Simulation summary

When a (001)-oriented monoclinic GaAlO3 surface (22.2 Å film) is calculated with HSE06@PBE, the calculated lowest direct band-gap energy E_dir is 3.756 eV. In the lab, GaAlO3 (alloy, R-3c) shows a band gap of 6.45 eV (film, XPS energy-loss onset).
When a (010)-oriented Mg2CdZn2Te5 surface [No. 44] (8.9 Å film) is calculated with HSE06, the calculated lowest direct band-gap energy E_dir is 2.728 eV.
When a (11-20)-oriented In2GaAsSb2 surface [No. 156] (9.0 Å film) is calculated with PBE, the calculated lowest direct band-gap energy E_dir is 0.768 eV.
When MgCdI4 [No. 12] is calculated with PBE+D3(BJ), the calculated lowest direct band-gap energy E_dir is 2.484 eV.
When Cs2TiCl4Br2 [No. 44] is calculated with HSE06, the calculated lowest direct band-gap energy E_dir is 2.872 eV.
We ran vdW-DF-C09 on a sheet of SnMoO5 [P21/m] (1 layer) and found that its calculated lowest direct band-gap energy E_dir is 2.697 eV.
We ran PBEsol on Ge6Si [C2/m] (remark: doubtful: the gap is so narrow that the bands may be crossed or inverted) and found that its calculated lowest direct band-gap energy E_dir is 0.069 eV.
We ran PBE0@PBE on a (101)-oriented Bi2O2Se surface [No. 139] (11.2 Å film) and found that its calculated lowest direct band-gap energy E_dir is 2.925 eV.